Simulation summary

| crystal | symmetry | case | method | result | expt. |
|---|---|---|---|---|---|
| cubic antiperovskite Mg3SbN | - | - | r2SCAN, of the electrons alone, at long wavelengths | optical birefringence 0.000; refractive index n 3.216 | - |
| tetragonal SrHg3Ge | P4/nmm | - | r²SCAN | net magnetic moment μ 0.0 μB per atom | - |
| tetragonal SrTeIF | P4/nmm | - | a learned potential, which relaxed it where DFT didn't | MLIP equilibrium volume V_0 29.77 Å³/atom; ML-potential formation energy at its own relaxed geometry -2.298 eV atom⁻¹; E_hull (ML potential only, no DFT relaxation) 73 meV/atom | - |
| gamma-SnF2 | P41212 | - | HSE | calculated smallest direct gap 4.91 eV | - |
| orthorhombic Y3Ru2Ge3 | Cmcm | - | r2SCAN+rVV10 | net magnetic moment μ 0.0 μB per atom | - |
| hexagonal LiBH4 | P63mc | - | r2SCAN, static, by perturbation theory | max. static d_eff (all polarizations parallel) 0.11 pm/V; powder average of the second-order non-linear coefficient d at zero frequency 0.10 pm/V | - |
| orthorhombic NbSbO4 | Pnna | - | r2SCAN with independent particles and HSE06's gap | ε_∞ (IPA) 5.26; Abbe number 18.0; polarization anisotropy of the absorption onset 0.08 eV; abs. coeff. (589 nm) 0.00 per μm | - |
| tetragonal CaInN | P4/nmm | - | r2SCAN+rVV10, from the optical spectrum | ħω_p (Drude) 4.77 eV | - |
| rhombohedral RbHTe | R3m | - | r2SCAN+rVV10 | formation energy from the elements -0.6 eV atom⁻¹ | - |
| monoclinic GaWN3 | Cc | - | r²SCAN | calculated smallest direct gap 2.31 eV | - |
| ZrSCl6 | P-1 | - | r2SCAN+rVV10 | net magnetic moment μ 0.0 μB per atom | - |
| tetragonal Sc2Ir2CdSb2 | P-4m2 | - | r2SCAN+rVV10 | formation energy from the elements -0.7 eV atom⁻¹ | - |
| AlVBPO8 | P2 | - | r²SCAN | static dielectric constant ε_0 5 | - |
| 2H-LiNbSe2 | - | - | r²SCAN | modulus of elasticity in shear 47.7 GPa; Young modulus 116 GPa | - |
| rhombohedral KSnSbAs2 | R3m | - | HSE | formation energy from the elements -0.3 eV atom⁻¹ | - |
| orthorhombic K3PO2S2 | Pnma | - | r2SCAN+rVV10 | calculated density 2.29 g cm⁻³; cohesive energy E_c 4.08 eV atom⁻¹ | - |
| KIO3 | P1 | - | r²SCAN | hydrostatic charge constant (d_h) 19.0 pC/N; maximum shear piezoelectric coefficient 36.1 pC/N; maximum thickness-shear electromechanical coupling coefficient k² 19.0 % | - |
| trigonal LaAlNb2O8 | P-3m1 | - | r²SCAN | cell volume per atom 15 Å³/atom | - |
| cubic CuBe2 | Fd-3m | - | r²SCAN | electron-phonon resistivity at 300 K 5 μΩ·cm | - |
| LaAuSiH | P-3m1 | - | r²SCAN | formation energy from the elements -0.8 eV atom⁻¹ | - |
| monoclinic In4Te3SeCl4 | Pm | - | r2SCAN+rVV10 | formation energy from the elements -0.9 eV atom⁻¹ | - |
| GaPO4 | Imma | - | r²SCAN | clamped-ion dielectric permittivity ε(∞) 2.78; frequency of the lowest-lying optical mode 85 1/cm; maximum zone-center phonon frequency with LO-TO splitting 1289 1/cm; polar coupling factor 1/ε(∞) − 1/ε(0) 0.214 | GaPO4 (P3121): electronic permittivity = 2.57 (optical) |
| wolframite-type ScTaO4 | - | - | GW (G0W0@r2SCAN) | calculated bandgap 6.3 eV | - |
| orthorhombic RbAc2CuSeS3 | Ama2 | non-spin-polarized | r²SCAN | formation energy from the elements -1.9 eV atom⁻¹ | - |
| monoclinic SiBrCl | P21/m | - | r2SCAN+rVV10 | calculated density 2.69 g cm⁻³; formation energy ΔE_cp relative to the most competing phases 61 meV/atom; cohesive energy E_c 3.47 eV atom⁻¹ | - |
| tetragonal LiAlSe2 | I-42d | - | HSE | calculated bandgap 4.0 eV | LiAlSe2 (Pna21): band gap = 3.6 eV (powder, optical band gap) |
| ZnBe4S5 | Imm2 | - | r²SCAN | formation energy from the elements -1.2 eV atom⁻¹ | - |
| trigonal Ag3AsI6 | P-3 | - | HSE | calculated smallest direct gap 2.30 eV | - |
| tetragonal Mg2AsBr | I-42d | - | HSE06+D3 | cell volume per atom 27 Å³/atom | - |
| Li3Sn | R-3m | - | r2SCAN, from the optical spectrum | ħω_p (Drude) 4.75 eV | - |
| orthorhombic LuSBr | Pmmn | - | r2SCAN+rVV10 | static dielectric constant ε_0 10 | - |
| cubic Ca3Rh4Ge4 | I-43m | - | GGA-PBEsol | e-ph-limited resistivity at 300 K, minimised over current direction 67.06 μΩ·cm; resistivity anisotropy ρ_max/ρ_min 1.00; electron-phonon resistivity at 77 K in the Ziman approximation 11.52 μΩ·cm; phonon-limited (1/ρ)(dρ/dT) at T = 300 K 0.36 % per K; Drude transport lifetime τ_tr at T = 300 K 11.4 fs; Drude plasma frequency ω_p from PBEsol 2.53 eV | - |